Calculations on NbCoSi [F-43m] (+4.5% uniaxial strain along [111]) with PET-OMat-S (machine-learned potential) yield a mean lattice thermal conductivity at 300 K of 24.62 W/(m K), a lattice thermal conductivity across the c axis at 300 K of 25.25 W/(m K), a lattice thermal conductivity along the c axis at 300 K of 23.36 W/(m K) and a mean lattice thermal conductivity at 300 K with a single isotope of each element of 24.73 W/(m K).
Calculations on Ga3AsBi2 [I-4m2] with PET-OMat-S (machine-learned potential) (remark: metallic, and in good metals electrons carry most of the heat; the lattice part leaves out scattering by electrons, so may be too high) yield a mean lattice thermal conductivity at 300 K of 5.123 W/(m K), a lattice thermal conductivity across the c axis at 300 K of 5.612 W/(m K), a lattice thermal conductivity along the c axis at 300 K of 4.147 W/(m K) and a mean lattice thermal conductivity at 300 K with a single isotope of each element of 5.147 W/(m K).
With PET-MAD-S 1.6 (machine-learned potential), we obtain for CaSe [R3m] a mean lattice thermal conductivity at 300 K of 5.476 W/(m K), a lattice thermal conductivity across the c axis at 300 K of 5.558 W/(m K), a lattice thermal conductivity along the c axis at 300 K of 5.310 W/(m K) and a mean lattice thermal conductivity at 300 K with a single isotope of each element of 5.711 W/(m K).
With PET-MAD-S 1.6 (machine-learned potential), we obtain for CdZnSSe [R3m] a mean lattice thermal conductivity at 300 K of 10.30 W/(m K), a lattice thermal conductivity across the c axis at 300 K of 10.75 W/(m K), a lattice thermal conductivity along the c axis at 300 K of 9.397 W/(m K) and a mean lattice thermal conductivity at 300 K with a single isotope of each element of 10.74 W/(m K).
Calculations on MgHg4Te5 [I-4m2] with r²SCAN (remark: doubtful) yield a mean lattice thermal conductivity at 300 K of 0.801 W/(m K), a lattice thermal conductivity across the c axis at 300 K of 0.899 W/(m K) and a mean lattice thermal conductivity at 300 K with a single isotope of each element of 0.805 W/(m K).
With PET-OMAD-S (machine-learned potential), we obtain for K2Mg2SbP [P4mm] (1 + 1 superlattice) a mean lattice thermal conductivity at 300 K of 1.833 W/(m K), a lattice thermal conductivity across the c axis at 300 K of 2.294 W/(m K), a lattice thermal conductivity along the c axis at 300 K of 0.913 W/(m K) and a mean lattice thermal conductivity at 300 K with a single isotope of each element of 1.852 W/(m K).
With PET-OMat-S (machine-learned potential), we obtain for beta-BeO (at 10 GPa) a mean lattice thermal conductivity at 300 K of 242.9 W/(m K), a lattice thermal conductivity across the c axis at 300 K of 193.9 W/(m K), a lattice thermal conductivity along the c axis at 300 K of 341.0 W/(m K) and a mean lattice thermal conductivity at 300 K with a single isotope of each element of 245.4 W/(m K). In experiments on BeO (P63mc) at ambient pressure, the thermal conductivity is 2.5 W/(cm K) (approximate) and the thermal conductivity is 250 W/(m K) (substrate). In experiments on BeO (bromellite, P63mc) at ambient pressure, the thermal conductivity is 370 W/(m K) (in the basal plane).
With PET-MAD-S 1.6 (machine-learned potential), we obtain for InAl3As4 [P-43m] (-0.8% uniaxial strain along [001]) a mean lattice thermal conductivity at 300 K of 27.84 W/(m K), a lattice thermal conductivity across the c axis at 300 K of 28.12 W/(m K), a lattice thermal conductivity along the c axis at 300 K of 27.28 W/(m K) and a mean lattice thermal conductivity at 300 K with a single isotope of each element of 27.91 W/(m K).
Calculations on CdI2-type SiS2 [P-3m1] (+1% uniaxial strain along [11-20]) with PET-OMAD-S+D3(BJ) (machine-learned potential) yield a mean lattice thermal conductivity at 300 K of 29.63 W/(m K), a lattice thermal conductivity across the c axis at 300 K of 42.19 W/(m K), a lattice thermal conductivity along the c axis at 300 K of 4.517 W/(m K) and a mean lattice thermal conductivity at 300 K with a single isotope of each element of 30.16 W/(m K).
With PET-OMat-S+D3(BJ) (machine-learned potential), we obtain for hexagonal ZnTe [P63mc] a mean lattice thermal conductivity at 300 K of 16.75 W/(m K), a lattice thermal conductivity across the c axis at 300 K of 16.11 W/(m K), a lattice thermal conductivity along the c axis at 300 K of 18.03 W/(m K) and a mean lattice thermal conductivity at 300 K with a single isotope of each element of 17.39 W/(m K). When ZnTe (F-43m) is measured, the thermal conductivity is 18 W/(m K) (300 K, lattice part) and the thermal conductivity is 18 W/(m K) (300 K). When ZnTe (cubic, F-43m) is measured, the thermal conductivity is 0.18 W/(cm K) (300 K).
Calculations on ScInAl2N4 [R-3m] with r²SCAN (remark: doubtful: the k-mesh, or the interpolation on it, may be too coarse) yield a mean lattice thermal conductivity at 300 K of 11.19 W/(m K), a lattice thermal conductivity along the c axis at 300 K of 7.560 W/(m K) and a mean lattice thermal conductivity at 300 K with a single isotope of each element of 11.20 W/(m K).
Calculations on BN [F-43m] with GGA-PBEsol yield a mean lattice thermal conductivity at 300 K of 901.0 W/(m K) and a mean lattice thermal conductivity at 300 K with a single isotope of each element of 1886 W/(m K). In the lab, it shows a thermal conductivity of 760 W/(m K) (cubic, 300 K).
With PET-OMat-S (machine-learned potential), we obtain for InAlSe2 [Pnma] (remark: doubtful) a mean lattice thermal conductivity at 300 K of 0.773 W/(m K) and a mean lattice thermal conductivity at 300 K with a single isotope of each element of 0.781 W/(m K).
Calculations on ferroelectric LiNbO3 [R3c] with r²SCAN yield a mean lattice thermal conductivity at 300 K of 4.732 W/(m K), a lattice thermal conductivity across the c axis at 300 K of 4.285 W/(m K), a lattice thermal conductivity along the c axis at 300 K of 5.626 W/(m K) and a mean lattice thermal conductivity at 300 K with a single isotope of each element of 4.742 W/(m K). Experimentally, it has a thermal conductivity of 4.18 W/(m K), a thermal conductivity of 4.5 W/(m K) (single crystal, in the basal plane, 300 K) and a thermal conductivity of 4.4 W/(m K) (single crystal, along c, 300 K).
Calculations on anatase (TiO2) (+1.5% shear strain between [100] and [001]) with GGA-PBEsol (remark: doubtful) yield a mean lattice thermal conductivity at 300 K of 8.736 W/(m K), a lattice thermal conductivity along the c axis at 300 K of 5.106 W/(m K) and a mean lattice thermal conductivity at 300 K with a single isotope of each element of 8.762 W/(m K). When TiO2 (I41/amd) is measured, the thermal conductivity is 4.3 W/(m K) (film, 345 nm, along c, 295 K, time-domain thermoreflectance). When TiO2 (anatase, I41/amd) is measured, the thermal conductivity is 5.7 W/(m K) (300 nm polycrystalline sputtered film, through-thickness, electrical conductivity below 3 S/m, pulsed light heating thermoreflectance).
Calculations on InGaN2 [R-3m] (at 1.5 GPa) with r²SCAN yield a mean lattice thermal conductivity at 300 K of 7.082 W/(m K), a lattice thermal conductivity across the c axis at 300 K of 6.534 W/(m K), a lattice thermal conductivity along the c axis at 300 K of 8.177 W/(m K) and a mean lattice thermal conductivity at 300 K with a single isotope of each element of 7.098 W/(m K).